Simulation summary

Crystal & Space group & System & Method & Average volume per atom [Å^3/atom] & measured \\
\hline
ZrTaGe2 & P4/mmm & - & MACE-MPA-0 (machine-learned potential) & 19 & - \\
wurtzite AlN & P63mc & - & MEAM (force field) & 10 & volume = 10.43 Å³/atom (diffraction) \\
alpha-quartz SiO$_{2}$ & - & (0001)-plane biaxial strain: +1% & WC & 13 & unstrained SiO2 (P3221): volume = 12.54 Å³/atom (diffraction) \\
trigonal AlHfCN & P3m1 & - & r2SCAN & 11 & - \\